Simulation summary

cubic Y2O3 [Ia-3], window: 120 400; r2SCAN meta-GGA; strongest Raman line between 120 and 400 cm⁻¹: 375 cm⁻¹; scattering efficiency of the strongest Raman line between 120 and 400 cm⁻¹: 140.6 10⁻⁹ per cm and steradian; scattering efficiency of all the Raman lines between 120 and 400 cm⁻¹, longitudinal ones aside: 176.2 10⁻⁹ per cm and steradian; share of the strongest Raman line between 120 and 400 cm⁻¹ in the spectrum's area: 69 %; highest vibration at Γ, without the longitudinal shift: 592 cm⁻¹; vs experimental value: highest zone-centre phonon 592 cm⁻¹ (powder, Raman)
lanthanum samarium tantalum oxide LaSmTa2O8 [P21, #4]; r2SCAN meta-GGA (remark: with a line 94% as strong at 367 cm⁻¹); strongest Raman line between 120 and 400 cm⁻¹: 258 cm⁻¹
Si(SeO3)2 [Pa-3, #205], window: 120 400; r2SCAN+rVV10; strongest Raman line between 120 and 400 cm⁻¹: 272 cm⁻¹; scattering efficiency of the strongest Raman line between 120 and 400 cm⁻¹: 55.6 10⁻⁹ per cm and steradian; scattering efficiency of all the Raman lines between 120 and 400 cm⁻¹, longitudinal ones aside: 109.4 10⁻⁹ per cm and steradian; share of the strongest Raman line between 120 and 400 cm⁻¹ in the spectrum's area: 6 %; highest vibration at Γ, without the longitudinal shift: 900 cm⁻¹